In3SbSe6, sheet, on the lattice of Bi3SbSe6 by LDA -> mean electron mass 0.19 m_e
FeSi-type cobalt monosilicide by PET-MAD-S 1.6 (machine-learned potential) -> lowest optical phonon at the zone centre (negative if imaginary) 186.5 cm⁻¹
Co$_{2}$NiSi$_{6}$ (P$\bar{3}$m1, trigonal) by PBE -> volume 12.9 Å³/atom
Al3AsSb2 (P3m1), -1% biaxial strain in the (10-10) plane by PBEsol -> mean electron mass 0.11 m_e
LiAg$_{3}$S$_{2}$ (Ibam, orthorhombic), -1.5% axial strain in the [100] direction by PBEsol -> volume 20.6 Å³/atom
AlBN$_{2}$ (P3m1, trigonal), -1.5% (0001) biaxial strain by r2SCAN -> mean electron mass 0.95 m_e
CuPtCo (P3m1, trigonal) by PBE (remark: doubtful: it includes the strain energy of another functional's geometry) -> energy of formation 0.05 eV/atom
cubic KTO, -3.6% (001) biaxial strain by PBEsol -> density 7.439 g/cm³, mean distance to the nearest neighbour 2.102 Å, shortest distance from Ta to its first shell of neighbours 1.923 Å, longest distance from Ta to its first shell of neighbours 2.022 Å, strain normal to the (001) plane 1.349 %; vs lab value: unstrained KTaO3 (cubic perovskite, Pm-3m): density = 7.012 g/cm³
CoTaB (Pmmn, orthorhombic) by PBE -> lattice constant a 3.292 Å, lattice constant b 16.95 Å, lattice constant c 5.880 Å
Cd2MnTe3 (Cm) by PBEsol (remark: doubtful) -> hole mass (harmonic mean over directions) 0.307 m_e
Zn$_{2}$ScTe$_{3}$Cl (P$\bar{6}$m2, hexagonal) by r2SCAN -> energy of formation -0.71 eV/atom
bcc nickel by r2SCAN -> volume 10.6 Å³/atom; vs lab value: Ni (Fm-3m): volume = 10.94 Å³/atom (293 K, diffraction)
CuNiCo$_{3}$ (R3m, rhombohedral), -1.6% axial strain in the [0001] direction by PBEsol (remark: doubtful) -> uniaxial stress, positive in tension -5.917 GPa
Mn$_{2}$In$_{2}$N$_{3}$Cl$_{3}$ (P$\bar{6}$m2, hexagonal) by PBE -> net moment 0.67 μB/atom
ordered FeSe$_{0.5}$S$_{0.5}$ (Pmc2$_{1}$, orthorhombic) by MACE-MPA-0 (machine-learned potential) -> lowest optical phonon at the zone centre (negative if imaginary) 83.40 cm⁻¹
Tl2HgBiF6 (Fm-3m) by PET-MAD-S 1.6 (machine-learned potential) -> lowest optical phonon at the zone centre (negative if imaginary) -103.3 cm⁻¹
gallium (Cmce, orthorhombic), -2.4% axial strain in the [010] direction by PBEsol (remark: without LO-TO splitting) -> top optical phonon 238 cm-1; vs lab value: unstrained Ga (Cmce): highest zone-centre phonon = 246 cm⁻¹ (Raman scattering)
SnAuCu$_{2}$ (Fm$\bar{3}$m, cubic) by PBE -> density 11.21 g/cm³, mean distance to the nearest neighbour 2.772 Å, lattice constant a 6.402 Å, mean distance from the Cu site to its 8 nearest neighbours 2.772 Å
Nb$_{2}$TaSrO$_{6}$ (Amm2, orthorhombic), +1.6% axial strain in the [001] direction by LDA -> volume 12.4 Å³/atom
AlB$_{3}$N$_{4}$ (Imm2, orthorhombic) by GFN1-xTB (tight binding) (remark: doubtful: it relaxed to a cell whose proportions differ from the given one's by over 8%) -> volume 11.6 Å³/atom
CrTiCN (Cm), +3% biaxial strain in the (001) plane by PBEsol -> lattice constant a 5.213 Å, lattice constant b 3.080 Å, lattice constant c 4.986 Å, density 5.588 g/cm³, mean distance to the nearest neighbour 2.086 Å, shortest distance from Cr to its first shell of neighbours 2.060 Å
TaTiBa$_{2}$O$_{6}$ (Fm$\bar{3}$m, cubic) by PBEsol -> volume 13.2 Å³/atom
ScYN2 (P3m1) by PBEsol -> hole mass (harmonic mean over directions) 0.433 m_e
Nb$_{2}$RuVO$_{8}$ (Immm, orthorhombic) by PBEsol (remark: doubtful) -> density of states within about 0.4 eV of the Fermi level 0.512 states/eV per atom, spin polarisation near the Fermi level 56.72 %, largest spin moment on one atom 1.095 μB